First-principles data

compound, symmetry, system, observed, theory, remark, result
Y6Al2CrN3, C2/m, -, -, r2SCAN, not the ground state, average distance from Cr to its 12 nearest neighbors 3.347 Å; average distance from Al to its 12 nearest neighbors 3.339 Å
MgCdZnO3, P3m1, -, -, PBEsol on HSE06 bands + spin-orbit coupling, -, orientation-averaged electron mobility at 300 K 195.7 cm²/Vs; basal-plane component of the electron mobility tensor at 300 K 177.1 cm²/Vs; electron mobility along the c axis at 300 K 233.0 cm²/Vs; electron mobility along the stress direction at 300 K 177.1 cm²/Vs; average μe perpendicular to the stress direction at T = 300 K 205.1 cm²/Vs
Y₂PtSi, "Amm2, #38", -, -, PBEsol, -, "Poisson's ratio (Voigt–Reuss–Hill average) 0.316; longitudinal acoustic velocity (polycrystalline average) 4.494 km/s; speed of sound (shear waves, polycrystal) 2.332 km/s; Debye temperature derived from elastic moduli 278.9 K"
AuAgSn4, P2/m, -, -, optPBE-vdW, -, formation energy per atom -0.02 eV atom⁻¹
dolomite CaMgC₂O₆, "R3̄, #148", "ε_[0001] = +1.5%, uniaxial", "unstrained CaMgC2O6 (R-3): highest zone-centre phonon 1441 cm⁻¹ (295 K, Raman)", r2SCAN, without LO-TO splitting, highest phonon wavenumber at q = 0 (without LO–TO splitting) 1452 1/cm
SrHfPdAs₂, "I4̄m2, #119", -, -, PBEsol, -, incompressibility 68 GPa
HgAt₂, "Cmc2₁, #36", -, -, r2SCAN+D3(BJ), -, lattice parameter a 4.726 Å; lattice constant b 7.694 Å; lattice parameter c 14.03 Å; mass per unit volume 8.079 g/cc; average nearest-neighbor distance ⟨dNN⟩ 2.752 Å; mean At NN distance 2.752 Å
SrH2PbO2BrCl, Cm, -, -, rMGGAC, -, computed band gap Eg 3.95 eV
FePtNi₁₀, "C2/m, #12", -, -, EAM (force field), without LO-TO splitting, highest phonon wavenumber at q = 0 (without LO–TO splitting) 315 1/cm
TiCu₂Ge, "P4/mmm, #123", -, -, PBEsol, -, "bulk resistivity × MFP, directional mean 11.74 10⁻¹⁶ Ω m²; basal-plane ρλ 11.38 10⁻¹⁶ Ω m²; ρλ product along [001] 12.54 10⁻¹⁶ Ω m²; Poisson's ratio (Voigt–Reuss–Hill average) 0.310; longitudinal acoustic velocity (polycrystalline average) 5.509 km/s; speed of sound (shear waves, polycrystal) 2.889 km/s"
ordered HgSe₀.₅Te₀.₅, "Pmn2₁, #31", -, -, PET-OMAD-S (machine-learned potential), -, atomic volume 31.6 Å3/atom
MnNi₅, "P4/mmm, #123", -, -, PBEsol, not the ground state, elastic constant C13 156.6 GPa; elastic constant C33 307.3 GPa; elastic constant C44 159.1 GPa; largest atomic spin magnetic moment 0.662 μ_B; Poisson's ratio (Voigt–Reuss–Hill average) 0.260; longitudinal acoustic velocity (polycrystalline average) 6.169 km/s
TaRhSn, "F4̄3m, #216", -, -, PET-MAD-S 1.6+D3(BJ) (machine-learned potential), -, atomic volume 19.2 Å3/atom
Ti3Ni2Ga, P4/mmm, -, -, MS-B86bl, -, formation energy per atom -0.42 eV atom⁻¹
anatase (TiO₂), -, "ε_[001] = +0.8%, uniaxial", "unstrained TiO2 (anatase, I41/amd): highest zone-centre phonon 639 cm⁻¹ (powder, Raman)", Buckingham (force field), without LO-TO splitting, highest phonon wavenumber at q = 0 (without LO–TO splitting) 827 1/cm
Cs2TeCl4Br2, I4/mmm, -, -, mBEEF, -, CBM effective mass 0.69 m₀